With DFT-r2SCAN, we obtain for Al₂V₅(001) surface in C2/m, no. 12 (slab thickness = 6.6 Å) a density of states N(E) averaged over approximately EF ± 0.2 eV of 1.145 states/eV per atom. With optB88-vdW, we obtain for Cu₂YLiP₂(10-10) surface in P-3m1, no. 164 (slab thickness = 3.4 Å) a density of states N(E) averaged over approximately EF ± 0.2 eV of 0.285 states/eV per atom. Calculations on the (10-10) surface of CaPd4Ga2Al in R-3m (5.0 Å film) with DFT-HSE06 (remark: doubtful) yield a density of states N(E) averaged over approximately EF ± 0.2 eV of 0.283 states/eV per atom. With DFT-HSE06, we obtain for In₂CuNi₂ in P-3m1, no. 164 a density of states N(E) averaged over approximately EF ± 0.2 eV of 0.417 states/eV per atom. With DFT-HSE06, we obtain for the (001) surface of Co8Ga in I4/mmm (3.5 Å film) (remark: doubtful: the cells may be in different spin or electronic states, so their differences needn't come from the stated change) a density of states N(E) averaged over approximately EF ± 0.2 eV of 0.108 states/eV per atom, a spin polarization near EF of 99.43 % and a maximum atom-resolved spin moment of 2.121 μB. Calculations on Ca₄Sr₈Ba(100) surface in I4/m, no. 87 (slab thickness = 14.8 Å) with r2SCAN+SOC yield a density of states N(E) averaged over approximately EF ± 0.2 eV of 1.319 states/eV per atom. With rMS-RPBEl, we obtain for Rh₅ScMg₄(110) surface in P4/mmm, no. 123 (slab thickness = 6.6 Å) a density of states N(E) averaged over approximately EF ± 0.2 eV of 0.778 states/eV per atom. With r2SCAN+SOC, we obtain for Ti₂Zr₃Mg in P4/mmm, no. 123 a density of states N(E) averaged over approximately EF ± 0.2 eV of 1.007 states/eV per atom. With DFT (LDA), we obtain for iron monoaluminide (FeAl) in Imma, no. 74 a density of states N(E) averaged over approximately EF ± 0.2 eV of 0.909 states/eV per atom, a mean carrier speed at the Fermi energy of 2.664 10⁵ m/s, a spin polarization near EF of -41.98 % and a maximum atom-resolved spin moment of 1.757 μB. In experiments on FeAl (Pm-3m), the ordered moment is 0 μB (for Fe). With DFT (LDA), we obtain for Ga₂VNb₃C₂ in P3m1, no. 156 a density of states N(E) averaged over approximately EF ± 0.2 eV of 0.489 states/eV per atom. Calculations on a slab model of the (100) surface of IrLa₂Ge (about 11 Å thick, orientation given in the ordered crystal's axes, with yttrium in place of the outermost lanthanum) with rVV10 yield a density of states N(E) averaged over approximately EF ± 0.2 eV of 1.006 states/eV per atom. Calculations on the (100) surface of YTi2Co2 in I4/mmm (4.1 Å film) with r2SCAN+rVV10 yield a density of states N(E) averaged over approximately EF ± 0.2 eV of 0.844 states/eV per atom.